Computed values

Crystal; Symmetry; Case; Method; Remark; Result; measured
Sr2Pt3In4; P-62m, no. 189; -; r2SCAN; -; ΔH_f -0.82 eV atom⁻¹; -
TmBiTe3; R3m, no. 160; -; HSE06+D3; 4f levels left out; calculated direct band gap 1.26 eV; -
SnSe3; Cmcm, no. 63; -; rev-vdW-DF2; -; mean atomic volume 24.5 A^3/atom; -
Sr2Pt2Cd; Immm, no. 71; -; r2SCAN; -; ΔH_f -0.81 eV atom⁻¹; -
In6TeO12(0001); R-3, no. 148; -; HSE06, as a correction to r²SCAN; -; "HSE06 ionisation potential (IP) 8.09 eV; E_vac − E_C (HSE06) 5.22 eV"; -
CdZn2Te3(101); Cc, no. 9; -; r2SCAN; -; γ_surf 0.30 J/m²; -
SrGa12O19 magnetoplumbite; -; -; r2SCAN; -; mean atomic volume 10.4 A^3/atom; -
TmAgMo2O8(010); P2/c, no. 13; -; r2SCAN; -; γ_surf 0.38 J/m²; -
LaAlGe; I4_1md, no. 109; -; r²SCAN+rVV10; -; "rigidity modulus 56 GPa; modulus of elasticity 135 GPa"; -
CrAs; P63/mmc; (10-10) surface; r2SCAN; -; γ_surf 1.38 J/m²; -
Cd2SiTe4; I-4, no. 82; -; r2SCAN; -; mean atomic volume 33.2 A^3/atom; -
CuAlP2S6; C2; -; r²SCAN+rVV10; -; "volumetric mass density 2.99 g/cm3; formation energy ΔE_cp relative to the most competing phases 20 meV atom⁻¹; cohesive energy 3.87 eV atom⁻¹"; -
BaNd2S4; Pnma, no. 62; -; HSE06; -; "volumetric mass density 4.77 g/cm3; formation energy ΔE_cp relative to the most competing phases -33 meV atom⁻¹"; density 4.83 g/cm³ (CaFe2O4 type, X-ray density)
La4Pb2C; I4/mmm, no. 139; -; r2SCAN; -; magnetic moment per atom 0.00 Bohr magnetons per atom; -
Ba2CaAs2; Cmcm, no. 63; -; r²SCAN+rVV10; -; "average surface energy of the equilibrium crystal shape 0.58 J/m²; surface area fraction of the dominant form on the equilibrium crystal shape 42 %; flatness of the equilibrium crystal habit 1.034; Wulff shape elongation 1.12; equilibrium crystal shape (ECS) sphericity Ψ 0.89; E_f of a 5 nm nanoparticle -1.178 eV atom⁻¹"; -
Hf3Se4; P6_3/m, no. 176; -; r2SCAN; -; "volumetric mass density 8.30 g/cm3; formation energy ΔE_cp relative to the most competing phases 43 meV atom⁻¹; cohesive energy 5.55 eV atom⁻¹; density of states at the Fermi energy 0.20 per eV per atom"; -
Sr3Ag2Sn3(041); Cmcm, no. 63; -; r²SCAN+rVV10; -; γ_surf 0.79 J/m²; -
YAsO3; P2_1/m, no. 11; -; r2SCAN; -; calculated band gap 3.05 eV; -
La3ZnO; Imma, no. 74; -; r²SCAN+rVV10; -; ΔH_f -1.38 eV atom⁻¹; -
Ta2ReB2; P4/mbm, no. 127; -; r2SCAN; -; magnetic moment per atom 0.00 Bohr magnetons per atom; -
Lu4AlN3; P6_3/mmc, no. 194; -; r²SCAN+rVV10; -; ΔH_f -1.67 eV atom⁻¹; -
Mg2Si2AsP3; C2, no. 5; -; the study of doping limits (r²SCAN, against HSE06's band edges); -; "E_C − E_F at the n-type doping limit -0.283 eV; p-type Fermi level limit above E_v 0.31 eV"; -
HoCuW2O8; P2/c; -; r2SCAN; -; ΔH_f -2.48 eV atom⁻¹; -
β-K2CrO4; -; -; HSE06; -; calculated band gap 4.50 eV; -
YB4; P4/mbm; -; r2SCAN; -; compression modulus 184 GPa; bulk modulus 185 GPa (powder, high-pressure X-ray diffraction)
Hg3CdTe4; P-43m, no. 215; -; r²SCANh; -; calculated band gap 0.34 eV; -
NdNi6Ge4; P-6m2, no. 187; -; r2SCAN; -; compression modulus 160 GPa; -
Nb6PdGa; Pm-3; (100) surface; r2SCAN; -; r2SCAN E_ads(N2, molecular) -3.68 eV; -
MnCoSi2; P2_1, no. 4; -; r2SCAN; -; "volumetric mass density 6.35 g/cm3; formation energy ΔE_cp relative to the most competing phases 51 meV atom⁻¹; cohesive energy 4.69 eV atom⁻¹; density of states at the Fermi energy 0.30 per eV per atom"; -
Na7Sr8Mn8FeH48(001); P1, no. 1; -; r2SCAN; may be polar; γ_surf 0.39 J/m²; -
MgGa2GeN4; Pmn2_1, no. 31; -; r2SCAN; -; "rigidity modulus 102 GPa; modulus of elasticity 257 GPa"; -
NiO; Fm-3m; -; r²SCANh; -; "max. atomic moment 1.65 μB; saturation magnetic polarisation J_s 0.00 T; energetic preference for ferromagnetism over the lowest-lying alternative ordering -122 meV per magnetic atom"; ordered moment 1.77 μB (for Ni)